DFT results

Bi2Se3 (P31c), +2% biaxial strain in the (10-10) plane; PBEsol; harmonic mean of the directional hole effective masses 0.390 m_e; energy difference ΔE with respect to the unstrained lattice 2.956 meV per atom; average in-plane stress (tensile positive) 0.812 GPa [lab value: unstrained Bi2Se3 (R-3m): hole mass 0.12 m_e]
Nb2WGe2 (P4/mbm); r²SCAN; atomic volume 16.2 Å³/atom
Al₃NiPt₂ (#160); PBEsol; D(E) averaged from about 0.2 eV below to about 0.2 eV above EF 0.472 states/eV per atom
Bi₂SbZr (#36); PBEsol; B0 74 GPa
Ag₇Ge (#225); PET-OMAD-S (machine-learned potential); G_VRH 28.54 GPa; Young's modulus (Voigt–Reuss–Hill average) 78.81 GPa; C11 131.9 GPa; C12 98.95 GPa; C44 41.25 GPa; Voigt-Reuss-Hill Poisson ratio ν_VRH 0.381
ordered Hf₀.₇₅Zr₀.₂₅O₂ (#2); SevenNet-0+D3(BJ) (machine-learned potential); atomic volume 10.0 Å³/atom
Y3GeC (Pm-3m), on the lattice of Y3SnC; PBEsol; calculated bandgap 0.00 eV
CoNi5S8 (F-43m); SevenNet-l3i5 (machine-learned potential); atomic volume 14.9 Å³/atom
Cu₃IrTa₄ (#47); r²SCAN; lattice parameter a 3.844 Å; unit-cell parameter b 3.966 Å; lattice parameter c 7.891 Å; density 15.28 g/cm^3; mean nearest-neighbour distance 2.749 Å; shortest center-to-vertex distance in the Ir coordination polyhedron 2.762 Å
Co₇Fe₂Pt₃ (#8); r²SCAN; D(E) averaged from about 0.4 eV below to about 0.4 eV above EF 0.814 states/eV per atom; spin polarisation of the electronic states near the Fermi level -65.23 %; maximum local spin moment 3.022 Bohr magnetons
ordered TiI₂.₅Br₀.₅ (#38), +1% biaxial strain in the (001) plane; rMS-RPBEl; calculated bandgap 0.51 eV
Fe2O3 (Ia-3); r²SCAN (remark: doubtful); B0 198 GPa [lab value: Fe2O3 (R-3c): bulk modulus 206.6 GPa (adiabatic)]
Ag₇Bi₃ (#12), on the lattice of Ag7In3; HSE06; D(E) averaged from about 0.2 eV below to about 0.2 eV above EF 0.279 states/eV per atom
Ba4CdO5 (I4/m); HSE06; atomic volume 19.4 Å³/atom
Ba₂Cu₂MnO₂Se₂ (#139); SevenNet-l3i5 (machine-learned potential) (remark: without LO-TO splitting); top zone-centre optical mode 368 cm-1
4H-elemental silver, -1% uniaxial strain along [11-20]; PBEsol; atomic volume 16.6 Å³/atom [lab value: unstrained Ag (P63/mmc): volume 18.04 Å³/atom (diffraction)]
ordered PbS₀.₂Te₀.₈ (#166), +2.25% biaxial strain in the (11-20) plane; HSE06; calculated minimum direct band gap 1.096 eV
CoMn₃Ni₁₂ (#123); vdW-DF2; D(E) averaged from about 0.4 eV below to about 0.4 eV above EF 1.178 states/eV per atom; spin polarisation of the electronic states near the Fermi level -14.50 %; maximum local spin moment 3.163 Bohr magnetons
BIr₆Y₂ (#225), +2% biaxial strain in the (001) plane; PBEsol; atomic volume 15.4 Å³/atom
Au₇Pt₂ (#162); HSE06; formation energy per atom 0.01 eV per atom
Pt8Al (I4/mmm); vdW-DF-C09; D(E) averaged from about 0.2 eV below to about 0.2 eV above EF 0.912 states/eV per atom
Ba2ZrTaO6 (Fm-3m); SevenNet-l3i5 (machine-learned potential); B0 156 GPa
rock-salt CdTe (Fm-3m), +1.6% uniaxial strain along [001], other dimensions held; WC; calculated bandgap 0.00 eV [lab value: unstrained CdTe (F-43m): band gap 1.45 eV (bulk)]
In4Ga2P5As (P3m1); GFN1-xTB (tight binding); lowest zone-center optical phonon frequency (negative if imaginary) 26.67 cm-1